First-principles data

According to DFT-PBEsol, NbWS$_4$ (#8) (+2.4% biaxial strain in the (100) plane, other dimensions held) has an electronic DOS in a window of about ±0.2 eV centered on the Fermi energy of 0.433 states/eV per atom. At the WC level, Mn$_3$CoSi$_4$ (#146) shows an electronic DOS in a window of about ±0.2 eV centered on the Fermi energy of 0.666 states/eV per atom, a spin polarization around the Fermi energy of -19.15 % and a largest atomic spin magnetic moment of 0.613 μB. At the DFT (r2SCAN) level, simple cubic Si (at 10 GPa) shows an electronic DOS in a window of about ±0.2 eV centered on the Fermi energy of 0.372 states/eV per atom and an average Fermi velocity of 13.81 10⁵ m/s. At the DFT-PBE level, Cd$_2$SSe (#166) (remark: doubtful) shows an electronic DOS in a window of about ±0.2 eV centered on the Fermi energy of 0.105 states/eV per atom. At the DFT (r2SCAN) level, TiCo$_2$Al (#123) (-1.5% uniaxial strain along [001]) shows an electronic DOS in a window of about ±0.2 eV centered on the Fermi energy of 0.295 states/eV per atom, an average Fermi velocity of 4.449 10⁵ m/s, a spin polarization around the Fermi energy of 93.07 %, a largest atomic spin magnetic moment of 0.858 μB, an E(ε) − E(0) of 1.758 meV/atom and a σ$_{uniaxial}$ (tensile > 0) of -3.284 GPa. Measurements on unstrained TiCo2Al (Fm-3m) find an ordered moment of 0.35 μB (for Co). At the DFT (LDA) level, Mg$_2$AuAg (#225) (+3% biaxial strain in the (111) plane) shows an electronic DOS in a window of about ±0.2 eV centered on the Fermi energy of 0.270 states/eV per atom, an average Fermi velocity of 12.60 10⁵ m/s and an average in-plane stress (tensile positive) of 5.148 GPa. According to rev-vdW-DF2, rock salt VC (-2% biaxial strain in the (001) plane) has an electronic DOS in a window of about ±0.2 eV centered on the Fermi energy of 0.537 states/eV per atom, an average Fermi velocity of 4.856 10⁵ m/s, an E(ε) − E(0) of 17.98 meV/atom and an average in-plane stress (tensile positive) of -17.06 GPa. According to DFT-PBE, PtMg$_2$ (#225) has an electronic DOS in a window of about ±0.2 eV centered on the Fermi energy of 0.294 states/eV per atom, an isotropic shear modulus μ (Hill approximation) of 25.40 GPa, a Young's modulus (Voigt–Reuss–Hill average) of 67.87 GPa, an elastic stiffness c11 of 109.2 GPa, an elastic stiffness c12 of 48.99 GPa and an elastic stiffness c44 of 22.66 GPa. At the DFT-PBEsol level, Nb$_4$VC$_2$N$_3$ (#187) (-1.5% uniaxial strain along [11-20]) shows an electronic DOS in a window of about ±0.2 eV centered on the Fermi energy of 0.483 states/eV per atom, an E(ε) − E(0) of 3.520 meV/atom and a σ$_{uniaxial}$ (tensile > 0) of -7.052 GPa. At the DFT-PBEsol level, BeGeCTe (#24) (-2.4% uniaxial strain along [100]) shows an electronic DOS in a window of about ±0.2 eV centered on the Fermi energy of 0.169 states/eV per atom, an E(ε) − E(0) of 2.592 meV/atom and a σ$_{uniaxial}$ (tensile > 0) of -1.895 GPa. According to DFT-PBEsol, GaAlNP (#25) (-2% biaxial strain in the (001) plane) (remark: doubtful) has an electronic DOS in a window of about ±0.2 eV centered on the Fermi energy of 0.081 states/eV per atom. At the DFT-PBEsol level, TaWCo$_6$ (#123) (-2.4% biaxial strain in the (001) plane) shows an electronic DOS in a window of about ±0.2 eV centered on the Fermi energy of 0.953 states/eV per atom, an E(ε) − E(0) of 20.90 meV/atom and an average in-plane stress (tensile positive) of -12.59 GPa. At the DFT-PBE level, Pt$_2$Pd$_3$RuSi$_3$ (#6) (-1.5% uniaxial strain along [100]) shows an electronic DOS in a window of about ±0.2 eV centered on the Fermi energy of 0.404 states/eV per atom. According to DFT (r2SCAN), FeMn$_2$Ni (#123) has an electronic DOS in a window of about ±0.2 eV centered on the Fermi energy of 1.260 states/eV per atom and an average Fermi velocity of 2.828 10⁵ m/s. At the DFT-PBE level, Cu$_2$Ta$_2$P$_3$Cl$_3$ (#38) shows an electronic DOS in a window of about ±0.2 eV centered on the Fermi energy of 0.483 states/eV per atom. According to DFT-PBEsol, HfSi$_2$ (#191) has an electronic DOS in a window of about ±0.2 eV centered on the Fermi energy of 0.540 states/eV per atom, an average Fermi velocity of 7.165 10⁵ m/s and an energy relative to the Fddd phase of 376.4 meV/atom.